Simulation summary

ZrFePdSi2 (space group I-4m2, tetragonal), substitutional W on the Zr site (W_Zr), 1-in-5 replacement by DFT-PBE -> lattice parameter a 3.818 Å, lattice constant c 10.02 Å, average bond length at the dopant site (16 nearest neighbors) 3.029 Å, volume change per atom -1.599 %
WNbS2Se2 (space group P3m1), neutral Se-on-S antisite (next to 3 Nb), 24-atom cell by PBE+D3(BJ) -> D(E) averaged from about 0.4 eV below to about 0.4 eV above EF 0.378 states/eV per atom
GaAl2N3 (space group P63mc, hexagonal) by DFT-PBE -> lattice parameter a 3.157 Å, lattice constant c 15.30 Å
niobium iron antimonide half-Heusler (110) surface, d_slab = 8.4 Å by r2SCAN+rVV10 (remark: doubtful) -> work function Φ 4.23 eV
Ta3Fe (space group Fm-3m, cubic) by DFT-r2SCAN -> volume 16.0 A^3/atom
PtS2 (platinum disulfide) (space group P-3m1, trigonal), two-dimensional crystal, 4-layer-thick film by MS2 -> harmonic average of the effective mass of holes over crystal directions 4.249 mₑ
anatase-type zirconia (110) surface, d_slab = 5.6 Å by HSE06@PBE -> computed smallest direct gap 5.820 eV [experiment: bulk ZrO2 (monoclinic, P21/c): smallest direct gap 5.3 eV (electron energy loss spectroscopy)]
scheelite-type yttrium arsenate (001) surface (space group I41/a, tetragonal), d_slab = 8.4 Å by HSE06@PBE -> ionisation energy 8.68 eV
In3GaN4 (space group P-43m) by PBE0 (remark: doubtful: it includes the strain energy of another functional's geometry) -> excess enthalpy over a mechanical mixture of F-43m InN and F-43m GaN 33.69 meV atom⁻¹
Mg2CdZnO4 (space group P4mm), Cu substituting for Zn, 1 in 4 by DFT-PBE -> lattice parameter a 3.107 Å, lattice constant c 9.266 Å, average bond length at the dopant site (5 nearest neighbors) 2.174 Å, volume change per atom 1.347 %
Cd2Zn2SeS3 (space group Fmm2, orthorhombic) by Stillinger-Weber (force field) -> volume 23.0 A^3/atom
TiSnSe (11-20) surface (space group P3m1, trigonal), d_slab = 5.0 Å by DFT-PBEsol -> computed energy gap 0.00 eV
In4GaAlP6 (space group Pm, monoclinic), substitutional As on the P site (As_P) (next to 2 Ga and 2 In), 1-in-12 replacement by HSE06@PBE -> computed largest energy gap near the Fermi level 1.454 eV, computed gap between the highest occupied and lowest unoccupied levels 1.454 eV
beta-Ga2O3 (space group C2/m), (100) surface, 6.0 Å film by revPBE+D3(BJ) (remark: doubtful: it includes the strain energy of another functional's geometry) -> surface energy per unit area 0.80 J/m²
W (tungsten), (001) thin film, approximately 14 Å thick, with Ta on the outermost W sites by DFT-PBEsol -> D(E) averaged from about 0.2 eV below to about 0.2 eV above EF 0.892 states/eV per atom
CsScF4 (100) surface (space group I-4m2, tetragonal), d_slab = 4.1 Å by DFT-PBEsol -> ionisation energy 7.78 eV
Zr3TiO8 (space group I-42m), neutral Zr vacancy (8-fold site), 24-atom cell, from the pure elements by DFT-PBEsol -> E_form 16.68 eV
BiSbSeTe2 (space group C2/m, monoclinic), two-dimensional crystal, 1 monolayer by HSE06@PBE -> E_vac − E_CBM 4.15 eV
α-PbO2-type germanium dioxide, neutral H interstitial (H_i), periodic cell with 24 atoms by DFT-PBEsol -> largest host-atom relaxation distance 0.144 Å
TaMo2CrN4 (space group P3m1, trigonal) by DFT-PBEsol (remark: doubtful: a missing or small moment may come from starting with too little spin, or none) -> D(E) averaged from about 0.4 eV below to about 0.4 eV above EF 0.428 states/eV per atom
Y3Ga2InN6 (space group Cm, monoclinic) by TPSS (remark: doubtful: it includes the strain energy of another functional's geometry) -> E_form -0.84 eV atom⁻¹
Cd3SSeTe (100) surface (space group Imm2, orthorhombic), d_slab = 8.9 Å by HSE06@PBE -> ionisation energy 5.92 eV
Mn2NiAu (110) surface (space group P4/mmm, tetragonal), d_slab = 4.2 Å by DFT-PBE (remark: doubtful) -> DOS spin polarization near EF -32.27 %
YSc2N3 (space group C2/m, monoclinic), substitutional Ti on the Sc site (Ti_Sc) (site 1 of 3), 1-in-8 replacement by DFT-PBE -> ΔE_sub 0.43 eV
polar orthorhombic hafnium oxide (100) surface (space group Pca21, orthorhombic), d_slab = 5.2 Å by DFT-PBE -> ionisation energy 7.24 eV
CaAg, (001) thin film, approximately 14 Å thick, with Zn on the outermost Ag sites by PBEsol+D3(BJ) -> computed energy gap 0.00 eV
PdNiSi (10-10) surface (space group P-62m, hexagonal), d_slab = 21.2 Å by DFT-r2SCAN (remark: doubtful: it includes the strain energy of another functional's geometry) -> surface energy per unit area 1.88 J/m²
LaYScTl9 (space group P3m1, trigonal) by WC (remark: doubtful: it includes the strain energy of another functional's geometry) -> E_form -0.30 eV atom⁻¹
Ti2MoWC2N2 (space group Pm, monoclinic) by DFT-PBEsol -> D(E) averaged from about 0.4 eV below to about 0.4 eV above EF 0.482 states/eV per atom, DOS spin polarization near EF -0.72 %, maximum site-projected spin moment 0.199 μ_B
ZrTi2N3 (space group I4/mmm), (110) surface, 8.7 Å film by DFT-PBE -> work function Φ 2.47 eV
1T-tin diselenide (space group P-3m1, trigonal), neutral Cu interstitial (Cu_i), in the selenium-rich limit, using a cell of 27 atoms by SevenNet-0+D3(BJ) (machine-learned potential) -> E_form 0.34 eV
ordered Bi2S1.5Te1.5 (space group C2/m, monoclinic), two-dimensional crystal, 2-layer-thick film by PBE+D3(BJ) -> mean nearest-neighbour distance 2.870 Å, thickness d from the bottommost to the topmost atom 17.11 Å, average spacing between neighboring layers 9.757 Å